Simulation summary

PBEsol predicts that GaAl2Mn (#194) (moments alternating up-down-up-down) has a lattice constant a of 4.121 Å, a lattice constant c of 7.907 Å, a density of 5.103 g/cm³ and a mean distance to the nearest neighbour of 2.479 Å.
HSE06 gives PdTl2F3Br (#38) a lattice constant a of 3.900 Å, a lattice constant b of 10.07 Å, a lattice constant c of 8.445 Å, a density of 6.526 g/cm³, a mean distance to the nearest neighbour of 2.296 Å and a shortest distance from Pd to its first shell of neighbours of 1.968 Å.
r²SCAN predicts that Ga5InB2P8 (#160) (under uniaxial strain of +1.6% in the [0001] direction) has a lattice constant a of 3.729 Å, a lattice constant c of 75.35 Å, a density of 4.023 g/cm³, a mean distance to the nearest neighbour of 2.234 Å, a shortest distance from B to its first shell of neighbours of 1.970 Å and a longest distance from B to its first shell of neighbours of 1.972 Å.
PBEsol gives Fe4Pd3Ni (I4/mmm) a lattice constant a of 3.699 Å, a lattice constant c of 14.74 Å, a density of 9.899 g/cm³, a mean distance to the nearest neighbour of 2.587 Å, a shortest distance from Pd to its first shell of neighbours of 2.577 Å and a longest distance from Pd to its first shell of neighbours of 2.647 Å.
r²SCAN predicts that PbSi6C3Ge4 (#160) has a lattice constant a of 3.663 Å, a lattice constant c of 63.38 Å, a density of 4.749 g/cm³ and a mean distance to the nearest neighbour of 2.112 Å.
HSE06 predicts that HfSi5N8 (#82) has a lattice constant a of 6.648 Å, a lattice constant c of 6.576 Å, a density of 4.925 g/cm³, a mean distance to the nearest neighbour of 1.751 Å, a shortest distance from N to its first shell of neighbours of 1.702 Å and a longest distance from N to its first shell of neighbours of 1.807 Å.
r2SCAN+D3(BJ) gives ordered SnTe0.25S1.75 (#156) (+1.5% equibiaxial strain in (0001)) a lattice constant a of 7.541 Å, a lattice constant c of 6.063 Å, a density of 4.598 g/cm³, a mean distance to the nearest neighbour of 2.615 Å, a shortest distance from Te to its first shell of neighbours of 2.864 Å and a longest distance from Te to its first shell of neighbours of 2.864 Å.
r²SCAN predicts that Mn2WVTa4 (#123) (+1% equibiaxial strain in (001)) has a lattice constant a of 3.142 Å, a lattice constant c of 12.52 Å, a density of 14.35 g/cm³, a mean distance to the nearest neighbour of 2.701 Å, a shortest distance from Mn to its first shell of neighbours of 2.683 Å and a longest distance from Mn to its first shell of neighbours of 2.684 Å.
r²SCAN predicts that Pt3Nb (#11) (-2.4% equibiaxial strain in (010)) has a lattice constant a of 4.780 Å, a lattice constant b of 5.701 Å, a lattice constant c of 9.123 Å, a density of 18.43 g/cm³, a mean distance to the nearest neighbour of 2.716 Å and a shortest distance from Pt to its first shell of neighbours of 2.684 Å. Measurements on Pt3Nb (P21/m) find b = 5.537 Å (on the paper's own axes).
rev-vdW-DF2 gives InHO (P-1) a lattice constant a of 3.433 Å, a lattice constant b of 3.441 Å, a lattice constant c of 9.191 Å, a density of 4.661 g/cm³ and a mean distance to the nearest neighbour of 1.676 Å.
r²SCAN predicts that PtV2Nb2 (#10) has a lattice constant a of 5.229 Å, a lattice constant b of 4.400 Å, a lattice constant c of 6.879 Å, a density of 10.34 g/cm³, a mean distance to the nearest neighbour of 2.647 Å and a β of the conventional cell of 101.5 °.
r2SCAN+D3(BJ) predicts that C3H5NS2 (#2) has a lattice constant a of 5.383 Å, a lattice constant b of 6.410 Å, a lattice constant c of 7.580 Å, a density of 1.646 g/cm³ and a mean distance to the nearest neighbour of 1.212 Å. When it is measured, a = 5.484, b = 6.5, c = 7.676 Å (single crystal, 150 K, single-crystal diffraction, on the paper's own axes).